{"compound": "cubic InFe₃C", "space_group": "#221", "method": "GGA-PBEsol", "cell volume per atom [Å³/atom]": 11.1}
{"compound": "ZrHfO4", "space_group": "P-4m2", "method": "GGA-PBE", "cell volume per atom [Å³/atom]": 11.4}
{"compound": "zinc-blende InSb", "space_group": "F-43m", "method": "r²SCAN", "cell volume per atom [Å³/atom]": 35.3, "experimental value": "volume = 33.98 Å³/atom (diffraction)"}
{"compound": "rhombohedral bismuth iodide", "space_group": "#148", "method": "PBE+D3(BJ)", "cell volume per atom [Å³/atom]": 42.2, "experimental value": "volume = 42.23 Å³/atom (diffraction)"}
{"compound": "monoclinic ZrTiO₄ (zirconium titanate)", "space_group": "#13", "method": "MACE-MPA-0 (machine-learned potential)", "cell volume per atom [Å³/atom]": 13.4}
{"compound": "Sn2GeSi3N8", "space_group": "Pm", "method": "PET-OMat-S+D3(BJ) (machine-learned potential)", "cell volume per atom [Å³/atom]": 12.5}
{"compound": "PbFCl-type PbFI", "method": "rev-vdW-DF2", "cell volume per atom [Å³/atom]": 26.5, "experimental value": "volume = 26.33 Å³/atom (293 K, diffraction)"}
{"compound": "orthorhombic NiSi (nickel monosilicide)", "space_group": "#59", "method": "GGA-PBE", "cell volume per atom [Å³/atom]": 11.7, "experimental value": "NiSi (Pnma): volume = 12.10 Å³/atom (diffraction)"}
{"compound": "cubic FeCo", "space_group": "#221", "method": "PET-OMat-S (machine-learned potential)", "cell volume per atom [Å³/atom]": 11.5, "experimental value": "volume = 11.66 Å³/atom (diffraction)"}
{"compound": "orthorhombic SnGeSi₁₄", "space_group": "#38", "method": "PET-MAD-S 1.6 (machine-learned potential)", "cell volume per atom [Å³/atom]": 21.1}
{"compound": "TiW2NbO8", "space_group": "Pmmm", "method": "GGA-PBEsol", "cell volume per atom [Å³/atom]": 11.0}
{"compound": "trigonal ZrSeTe", "space_group": "#156", "method": "PBE+D3(BJ)", "cell volume per atom [Å³/atom]": 26.5}
{"compound": "NaCl-type calcium monoselenide", "method": "GGA-PBEsol", "cell volume per atom [Å³/atom]": 25.4}
{"compound": "zinc-blende gallium(III) antimonide", "space_group": "#216", "method": "PET-OMat-S (machine-learned potential)", "cell volume per atom [Å³/atom]": 30.0}
{"compound": "tetragonal SnPbO₂", "space_group": "#99", "method": "LDA", "cell volume per atom [Å³/atom]": 17.6}
{"compound": "tetragonal BiLaO₂I₂", "space_group": "#99", "method": "PBE+D3(BJ)", "cell volume per atom [Å³/atom]": 25.1}
{"compound": "D022 VPt3", "space_group": "I4/mmm", "method": "MEAM (force field)", "cell volume per atom [Å³/atom]": 14.5, "experimental value": "volume = 14.36 Å³/atom (diffraction)"}
{"compound": "rhombohedral RuHf", "space_group": "#166", "method": "GGA-PBEsol", "cell volume per atom [Å³/atom]": 16.4, "experimental value": "RuHf (Pm-3m): volume = 16.90 Å³/atom (diffraction)"}
{"compound": "tetragonal B₄As₂BiSb", "space_group": "#111", "method": "GGA-PBE", "cell volume per atom [Å³/atom]": 16.6}
{"compound": "Au4CoCuSn2", "space_group": "I4mm", "method": "SevenNet-l3i5 (machine-learned potential)", "cell volume per atom [Å³/atom]": 18.0}
{"compound": "tetragonal IrLaSi₃", "space_group": "#107", "method": "MACE-MPA-0 (machine-learned potential)", "cell volume per atom [Å³/atom]": 18.3, "experimental value": "volume = 18.04 Å³/atom (diffraction)"}
{"compound": "rhombohedral PbSn₂Cd₃Au₉", "space_group": "#146", "method": "revPBE", "cell volume per atom [Å³/atom]": 23.1}
{"compound": "tetragonal AlInSc₃N₅", "space_group": "#107", "method": "SevenNet-l3i5 (machine-learned potential)", "cell volume per atom [Å³/atom]": 11.3}
{"compound": "rhombohedral SnZnMgSiO₆", "space_group": "#146", "method": "MACE-MPA-0+D3(BJ) (machine-learned potential)", "cell volume per atom [Å³/atom]": 10.3}
{"compound": "hexagonal Au₅Sr", "space_group": "#191", "method": "SevenNet-0 (machine-learned potential)", "cell volume per atom [Å³/atom]": 22.1, "experimental value": "volume = 21.10 Å³/atom (diffraction)"}
{"compound": "monoclinic Bi₃SbSe₂Te₄", "space_group": "#8", "method": "PBE+D3(BJ)", "cell volume per atom [Å³/atom]": 31.0}
{"compound": "HfO2", "space_group": "Pca21", "method": "GGA-PBE", "cell volume per atom [Å³/atom]": 11.3, "experimental value": "HfO2 (P21/c): volume = 11.53 Å³/atom (diffraction)"}
{"compound": "orthorhombic Re₂LaSiC", "space_group": "#63", "method": "GGA-PBE", "cell volume per atom [Å³/atom]": 16.6}
{"compound": "zinc-blende SiGe", "method": "GGA-PBEsol", "cell volume per atom [Å³/atom]": 21.3}
{"compound": "rhombohedral HgMnTe₂", "space_group": "#160", "method": "PET-OMat-S (machine-learned potential)", "remark": "not the ground state", "cell volume per atom [Å³/atom]": 34.2}
{"compound": "TiMoSi4", "space_group": "F222", "method": "PET-OMAD-S (machine-learned potential)", "cell volume per atom [Å³/atom]": 13.5}
{"compound": "petříčekite (copper diselenide)", "method": "GGA-PBE", "cell volume per atom [Å³/atom]": 20.0, "experimental value": "volume = 19.43 Å³/atom (diffraction)"}